DFT results

1. monoclinic AlAs₂I₂Nb (P2/m, monoclinic): r2SCAN+rVV10 average DOS within approximately ±0.2 eV of the Fermi level 0.538 states/eV per atom
2. monoclinic GaLi₂O₄V (C2/m, monoclinic), fixed Li₂GaAlO₄ cell: GGA-PBEsol average DOS within approximately ±0.2 eV of the Fermi level 0.347 states/eV per atom, spin polarization near the Fermi level 99.93 %, largest atomic spin magnetic moment 1.437 μ_B
3. InAlCO (P3m1), +1.2% biaxial strain in the (0001) plane: LAK (remark: doubtful: the average over energy may be far from the value at the Fermi level itself, and can even change the other way) average DOS within approximately ±0.2 eV of the Fermi level 0.076 states/eV per atom
4. awaruite (FeNi₃): GGA-PBE average DOS within approximately ±0.2 eV of the Fermi level 0.754 states/eV per atom, spin polarization near the Fermi level -58.61 %, G_Hill 97.46 GPa, Hill Young's modulus EH 250.9 GPa, elastic constant C11 279.7 GPa, elastic constant C12 155.0 GPa [experiment: C11 250.8 GPa (rectangular parallelepiped resonance), C12 148 GPa (298 K)]
5. orthorhombic Si₄TaTi₂Zr (Pmm2, orthorhombic), under an applied pressure of 12 GPa: GGA-PBEsol average DOS within approximately ±0.2 eV of the Fermi level 0.499 states/eV per atom
6. monoclinic IrPtSi₄Ti₂ (Pm, monoclinic), +1.5% (100) biaxial strain: LDA average DOS within approximately ±0.2 eV of the Fermi level 0.475 states/eV per atom, total energy per atom referenced to zero strain 5.895 meV atom⁻¹, mean in-plane stress σ∥ (positive = tensile) 4.434 GPa
7. CoNiGeSi (Pmn21), -2.25% uniaxial strain along [100]: rev-vdW-DF2 average DOS within approximately ±0.2 eV of the Fermi level 0.390 states/eV per atom
8. Ta3W2C5 (Immm), -1% biaxial strain in the (001) plane: GGA-PBE average DOS within approximately ±0.2 eV of the Fermi level 0.376 states/eV per atom, total energy per atom referenced to zero strain 4.617 meV atom⁻¹, mean in-plane stress σ∥ (positive = tensile) -6.940 GPa
9. CoBi2Te4 (R-3m): rev-vdW-DF2 average DOS within approximately ±0.2 eV of the Fermi level 0.475 states/eV per atom, spin polarization near the Fermi level 44.59 %, largest atomic spin magnetic moment 0.789 μ_B
10. V2N (R-3m): LAK average DOS within approximately ±0.2 eV of the Fermi level 0.715 states/eV per atom, avg. Fermi velocity vF 3.282 10⁵ m/s
11. zinc-blende FeO: GGA-PBEsol (remark: not the ground state) average DOS within approximately ±0.2 eV of the Fermi level 0.928 states/eV per atom, avg. Fermi velocity vF 1.642 10⁵ m/s, spin polarization near the Fermi level -91.80 %, largest atomic spin magnetic moment 3.579 μ_B [experiment: FeO (Fm-3m): ordered moment 4.03 μB (for Fe, for the composition Fe₀.₉₉O, at 8 K, by neutron diffraction, on a powder)]
12. tetragonal CaO₆Ru₂Sr (I4̄2m, tetragonal), under an applied pressure of 8 GPa: LDA average DOS within approximately ±0.2 eV of the Fermi level 0.801 states/eV per atom, spin polarization near the Fermi level -10.92 %, largest atomic spin magnetic moment 0.574 μ_B